Computed values

Calculations on Ba1 Mn2 O1 Sb2 (P4/mmm) (in the BaMn2As2O lattice) with AM05 yield a net spin moment of 0.00 Bohr magnetons per atom. With r²SCAN+rVV10, we obtain for the V-Ru-Ir-Ga compound VRuIrGa (F-43m) (pressurized to 4.5 GPa) a net spin moment of 0.25 Bohr magnetons per atom. Calculations on the Ni-Ir-Co compound NiIr3Co4 (C222) with HISS yield a net spin moment of 1.32 Bohr magnetons per atom. With GAM, we obtain for the Co-Pt compound Co4Pt (Immm) (in the Co4Ni lattice) a net spin moment of 1.50 Bohr magnetons per atom. With HSE06, we obtain for EuIr3B2 (europium iridium boride) (P6/mmm) a net spin moment of 1.16 Bohr magnetons per atom. Calculations on Au2CrO2 (gold chromium oxide) (P-3m1) (+1% biaxial strain in (0001), no Poisson relaxation) with r2SCAN (remark: doubtful: the k-mesh, or the interpolation on it, may be too coarse) yield a net spin moment of 0.54 Bohr magnetons per atom. With LAK, we obtain for Li3CrMo2O6 (lithium chromium molybdenum oxide) (C2/m) (remark: not the ground state; doubtful) a net spin moment of 0.08 Bohr magnetons per atom. Calculations on the Sc-Mn-Fe-Au compound Sc2MnFeAu8 (I4/mmm) with HSEsol yield a net spin moment of 0.67 Bohr magnetons per atom. Calculations on CePdP (cerium palladium phosphide) (P63/mmc) with AM05 yield a net spin moment of 0.31 Bohr magnetons per atom. Calculations on Ce2 O2 Te1 (P-3m1) with LDA yield a net spin moment of 0.38 Bohr magnetons per atom. With r2SCAN, we obtain for the Sc-Ti-Mn compound ScTiMn4 (F-43m) (remark: doubtful) a net spin moment of 0.58 Bohr magnetons per atom. With HSE06, we obtain for NaTlFe2Se4 (sodium thallium iron selenide) (C2) (in the NaTlFe2S4 lattice) a net spin moment of 0.00 Bohr magnetons per atom. With PBEsol+SOC, we obtain for Ge1 Mn2 S4 (I-42m) a net spin moment of 0.00 Bohr magnetons per atom. Calculations on the W-Fe compound W3Fe5 (P4/mmm) with r²SCAN+rVV10 yield a net spin moment of 1.30 Bohr magnetons per atom. With vdW-DF2, we obtain for V2S5 (vanadium sulfide) (C2/c) a net spin moment of 0.57 Bohr magnetons per atom. With r2SCAN, we obtain for Br5 Cl1 Rb2 Ru1 (I4mm) a net spin moment of 0.22 Bohr magnetons per atom. Calculations on the Fe-In-Al compound Fe3InAl2 (P4/mmm) with PBEsol+SOC yield a net spin moment of 0.68 Bohr magnetons per atom. With PBEsol, we obtain for Cr2PtAu5 (I4/mmm) a net spin moment of 1.09 Bohr magnetons per atom. With HISS, we obtain for the V-Au compound VAu (P4/nmm) (in the TiAu lattice) a net spin moment of 1.36 Bohr magnetons per atom. Calculations on LaCo3Pd2 (Cmmm) (-2% uniaxial strain along [010]) with HISS yield a net spin moment of 0.96 Bohr magnetons per atom. As measured, unstrained Co2FeAl (Fm-3m) has a saturation moment per atom of 1.175 μB (polycrystal, 10 K, M-H loop). Calculations on the Co-Fe-Al compound Co2FeAl (Fm-3m) (-3% biaxial strain parallel to (001)) with LDA (VWN) yield a net spin moment of 1.18 Bohr magnetons per atom. With PBEsol, we obtain for B1 C1 Co2 In2 Ni4 (I4/mmm) (in the Ir2Ni4In2BC lattice) a net spin moment of 0.18 Bohr magnetons per atom. With r2SCAN, we obtain for the Ni-Ir compound NiIr2 (P-3m1) a net spin moment of 0.20 Bohr magnetons per atom. Calculations on the Fe-In-Pb compound Fe6InPb5 (Imm2) with SOGGA11 yield a net spin moment of 1.08 Bohr magnetons per atom.